Computed values

InTaP2O8 (C2/m)
functional: DFT-HSE06
computed Eg^dir: 3.933 eV
median of the energy distribution of optical transitions: 9.067 eV

C7H8S (#4), at 2 GPa
functional: SCC-DFTB+LJ (tight binding)
computed Eg^dir: 4.323 eV

C12H16NiO2S8 (#2), at 4 GPa
functional: evGW0@r2SCAN
computed Eg^dir: 1.565 eV

HgZn3S4 (#160)
functional: DFT-HSE06
computed Eg^dir: 1.946 eV

ZnIn2GeO6 (#146), under uniaxial strain of -2.4% in the [0001] direction
functional: WC
computed Eg^dir: 1.672 eV

Ga7P2As4Sb (#160)
functional: DFT-HSE06
computed Eg^dir: 0.546 eV
directionally averaged hole effective mass (harmonic mean): 0.194 m₀

MgAl2SnO6 (#164), at 1.5 GPa
functional: HSE06+D3
computed Eg^dir: 1.660 eV
median of the energy distribution of optical transitions: 12.80 eV

Mg2SnO4 (#36)
functional: vdW-DF3-opt2
computed Eg^dir: 2.780 eV

W2S3Se (#8)
functional: GFN1-xTB (tight binding)
remark: doubtful: it relaxed to a cell whose proportions differ from the given one's by over 8%
computed Eg^dir: 1.972 eV

KIrSe2 (#164), with the lattice vectors of KIrS2
functional: DFT-PBEsol
computed Eg^dir: 1.142 eV

TiZr2S5Se (#8), -2.25% isotropic strain within the (001) plane
functional: r2SCAN+rVV10
computed Eg^dir: 0.706 eV

BaZn2P2 (#164)
functional: vdW-DF-cx
computed Eg^dir: 0.780 eV

SiO2 (#141)
functional: r2SCAN+D3(BJ)
computed Eg^dir: 8.154 eV
measured: SiO2 (P42/mnm): optical gap = 8.75 eV (single crystal, 290 K, optical absorption threshold)

LaSO (#64), +3.6% shear deformation between [100] and [001]
functional: evGW0@r2SCAN
computed Eg^dir: 4.119 eV

SnSi3O8 (#71), ε = -2.25% along [100], all other strain components zero
functional: HSE06@PBE
computed Eg^dir: 6.139 eV

In4GaB2P7 (#44)
functional: DFT-HSE06
computed Eg^dir: 0.980 eV

Mg2Hg2Se3S (#6)
functional: DFT-HSE06
computed Eg^dir: 1.534 eV
median of the energy distribution of optical transitions: 6.192 eV

CuZnHgBSe4 (#82)
functional: PBE0
computed Eg^dir: 1.952 eV

rhombohedral BiAlO3 (#161), +1% isotropic strain within the (10-10) plane
functional: evGW0@PBEsol
computed Eg^dir: 4.030 eV

Ga2Al5P4As3 (#160)
functional: DFT-PBEsol
computed Eg^dir: 1.561 eV

Cs2Hg2Br2I3Cl (#6), under uniaxial strain of -0.8% in the [001] direction
functional: DFT-HSE06
remark: doubtful: it relaxed to a cell whose proportions differ from the given one's by over 8%
computed Eg^dir: 3.437 eV
strain-induced change in total energy: 0.054 meV per atom
σ (uniaxial, tension positive): -0.028 GPa

KMgAsO4 (#82)
functional: DFT-HSE06
computed Eg^dir: 5.814 eV
directionally averaged hole effective mass (harmonic mean): 5.488 m₀

SnSi4O9 (C2), at 3 GPa
functional: AM05
computed Eg^dir: 3.497 eV

KInBr3 (#148)
functional: DD-PBE0
computed Eg^dir: 3.147 eV